Calculated properties

compound  symmetry  case  expt.  theory  remark  result
rhombohedral HfLa₂O₄  R3m, rhombohedral  -  -  r²SCAN  -  mass density 6.92 g/cc; energy above the convex hull of competing phases 79 meV atom⁻¹; cohesion energy 7.06 eV per atom
PtAs2  R-3m  -  PtAs2 (Pa-3): formation enthalpy -175.7 kJ/mol (powder, 298 K, torsion effusion decomposition pressures)  r²SCAN+rVV10  -  enthalpy of formation -0.32 eV per atom
Cu5ScO4  Pc  -  -  r²SCAN  -  mass density 6.14 g/cc; energy above the convex hull of competing phases 62 meV atom⁻¹; cohesion energy 4.77 eV per atom; Fermi-level density of states 0.14 per eV per atom
YZr2Te3  Pmm2  -  -  r²SCAN+rVV10  the magnetic order is undecided  magnetic moment 0.01 μB per atom
tetragonal Pd₂S  I4₁/a, tetragonal  -  -  r²SCAN+rVV10  -  mass density 8.74 g/cc; energy above the convex hull of competing phases 57 meV atom⁻¹; cohesion energy 4.28 eV per atom; Fermi-level density of states 0.47 per eV per atom
monoclinic Tc₈AlLi₅N₁₆  C2/m, monoclinic  -  -  r²SCANh  -  enthalpy of formation -0.48 eV per atom
monoclinic TaRuHfO₇  P2/c, monoclinic  -  -  r²SCAN+rVV10  -  enthalpy of formation -2.59 eV per atom
triclinic GeRu₂O₅  P1̄, triclinic  non-spin-polarized  -  r²SCAN  -  volume 11.1 Å³ per atom
cubic TiHfSrBaO₆  F4̄3m, cubic  -  -  r²SCAN  -  mass density 6.86 g/cc; energy above the convex hull of competing phases 31 meV atom⁻¹; cohesion energy 6.72 eV per atom
triclinic BiAuO₅S  P1̄, triclinic  -  -  r²SCAN+rVV10  -  theoretical Eg^dir 2.40 eV
cubic WTi₃N₆  Ia3̄, cubic  -  -  r²SCAN  -  volume 10.6 Å³ per atom
RuNb2O5  C2/m  -  -  r²SCAN  -  mass density 5.45 g/cc; energy above the convex hull of competing phases 66 meV atom⁻¹; cohesion energy 6.63 eV per atom; Fermi-level density of states 0.14 per eV per atom
BaIn2BiSb  P2/m  (10-1) surface  -  r²SCAN+rVV10  -  γ_surf 0.44 J/m^2
cubic Mn₃SrO₄  P4̄3m, cubic  -  -  r²SCAN+U  -  enthalpy of formation -2.14 eV per atom
monoclinic Ga₂CuSi₂N₅  P2₁, monoclinic  -  -  r²SCAN  -  enthalpy of formation -0.78 eV per atom
Be19N12S  P63/mmc  -  -  r²SCAN  -  volume 7.2 Å³ per atom
orthorhombic In₂W₃Ti₅  Pmmm, orthorhombic  -  -  r²SCAN  -  mass density 9.88 g/cc; energy above the convex hull of competing phases 22 meV atom⁻¹; cohesion energy 5.38 eV per atom; Fermi-level density of states 0.64 per eV per atom
orthorhombic InCu₃O₃  Pnna, orthorhombic  -  -  r²SCAN+rVV10  -  theoretical band gap 0.41 eV
monoclinic NiLuO₂  P2₁/m, monoclinic  -  -  r²SCANh  -  theoretical band gap 2.15 eV
cubic Mn₃MgO₄  P4̄3m, cubic  -  -  r²SCAN+U  -  E(trial's own order) − E(lowest order found, collinear or not) 15.3 meV per magnetic atom; non-collinear energy gain ΔE at fixed cell and atomic positions 17.9 meV per magnetic atom; angle between moments on the nearest non-collinearly aligned neighbours 120 deg; energy lowering from the most stable collinear to a non-collinear spin structure 13.1 meV per magnetic atom; noncoplanar energy gain ΔE vs. the lowest collinear or coplanar spin arrangement 0.7 meV per magnetic atom; energy of the FM state above the lowest magnetic order (collinear or noncollinear) 157 meV per magnetic atom
monoclinic BeCN₂  Pc, monoclinic  -  -  r²SCAN  -  bulk modulus K 111 GPa
trigonal Ti₂InN₃  P3̄m1, trigonal  -  -  r²SCAN  -  mass density 6.63 g/cc; cohesion energy 5.49 eV per atom; Fermi-level density of states 0.296 per eV per atom
monoclinic ordered In₀.₄Al₀.₆N  P2₁, monoclinic  -  -  r²SCAN  -  enthalpy of formation -0.99 eV per atom
trigonal TaTiB₂N  P3m1, trigonal  -  -  GGA-PBEsol  -  bulk modulus K 299 GPa
trigonal NiSi₉  P3̄m1, trigonal  -  -  r²SCAN  -  mass density 2.86 g/cc; energy above the convex hull of competing phases 8 meV atom⁻¹; cohesion energy 4.76 eV per atom; Fermi-level density of states 0.08 per eV per atom
tetragonal CoSiTe₄  P4/mmm, tetragonal  -  -  r²SCAN+rVV10  -  enthalpy of formation 0.10 eV per atom
tetragonal Be₈Fe₄Zr  I4/mmm, tetragonal  -  -  r²SCAN  -  magnetic moment 0.00 μB per atom
rhombohedral TiSiOF₆  R3m, rhombohedral  -  -  r²SCAN+rVV10  -  magnetic moment 0.00 μB per atom
B3NO6  P1  -  -  derived from G0W0 from HSE06  -  Eg(G0W0) − Eg(HSE06) 3.00 eV
Ni3Pd4Zn  P4/mmm  -  -  GGA-PBEsol  -  largest atomic magnetic moment 0.69 Bohr magnetons; volume magnetization μ0M 0.31 T; magnitude of the spin polarisation of the Fermi-level density of states 68 %; E(lowest non-FM order) − E(FM) 17 meV per magnetic atom
monoclinic Ti₂CoY₂N₅  Cm, monoclinic  -  -  r²SCAN  -  enthalpy of formation -1.55 eV per atom
tetragonal Be₂Ni₃CoMnSi  P4̄m2, tetragonal  -  -  r²SCAN  -  bulk modulus K 191 GPa